| crystal | symmetry | system | theory | remark | result | measured |
|---|---|---|---|---|---|---|
| LiSrRhF₆ (lithium strontium rhodium fluoride) | P312, trigonal | - | DFT (PBEsol) | - | elastic stiffness constant C33 85.52 GPa; elastic stiffness constant C44 36.67 GPa; Poisson's ratio from the Hill-averaged bulk and shear moduli 0.330; longitudinal sound speed in the polycrystalline material 4.666 km s⁻¹; transverse sound velocity vt of the polycrystalline aggregate 2.351 km s⁻¹; θD from the mean sound velocity 327.5 K | - |
| intermetallic BaCaZnBi₂ | Cmc2₁, orthorhombic | - | HSE06 hybrid DFT | - | theoretical smallest valence-to-conduction band gap at the same k-point 0.497 eV | - |
| ZrOHI | R3̄m, rhombohedral | at 4 GPa | r2SCAN+D3(BJ) | - | lattice parameter a 3.595 Å; c-axis lattice parameter 31.97 Å; mass per unit volume 6.546 g/cc; ⟨dNN⟩ 2.299 Å; d_min(H–first shell) 2.092 Å; d_max from H to its first coordination shell 2.315 Å | - |
| AgAuTe₂ (silver gold telluride) | P3m1, trigonal | - | HSE06 hybrid DFT | - | E_f 0.08 eV per atom | - |
| Zn₄O₃S | I4̄2m, tetragonal | at 12 GPa | r2SCAN meta-GGA | - | wavenumber of the lowest-lying optical phonon at the Brillouin zone centre (negative if imaginary) 103.7 cm^-1; orientationally averaged electronic relative permittivity εr,∞ 4.807; polarization-averaged long-wavelength refractive index 2.192 | - |
| fluorite-type CoSi₂ | - | +2% biaxial strain in the (111) plane | SCAN+rVV10 | - | electronic density of states near the Fermi level (within about 0.2 eV) 0.334 states/eV per atom; Fermi-surface average of vF 7.610 10⁵ m/s; E_strain 10.55 meV per atom; mean in-plane stress (negative in compression) 6.424 GPa | - |
| GeS2 | I41/amd | - | HSE06 hybrid DFT | - | wavenumber of the lowest-lying optical phonon at the Brillouin zone centre (negative if imaginary) -234.0 cm^-1 | - |
| Li₂ZrF₆ (lithium zirconium fluoride) | P3̄1m, trigonal | - | MS0 | - | mean atomic volume 10.9 Å^3/atom | volume 11.12 Å³/atom (diffraction) |
| InGa4AsP4 | R3m | - | r2SCAN meta-GGA | - | mass per unit volume 4.510 g/cc; ⟨dNN⟩ 2.386 Å; lattice parameter a 3.947 Å; c-axis lattice parameter 48.50 Å; ⟨dNN⟩ (P site, 4-fold coordination) 2.418 Å | - |
| delta-SnAu | P6₃/mmc, hexagonal | - | PBEsol+SOC | - | electronic density of states near the Fermi level (within about 0.2 eV) 0.342 states/eV per atom; Fermi-surface average of vF 11.05 10⁵ m/s | - |
| Sr₃MoO₆ (strontium molybdenum oxide) | C2/m, monoclinic | - | MACE-MPA-0 (machine-learned potential) | - | mean atomic volume 15.3 Å^3/atom | - |
| LiK₂OCl | P4/mmm, tetragonal | - | r2SCAN meta-GGA | doubtful | hole effective mass (harmonic mean over directions) 2.074 mₑ | - |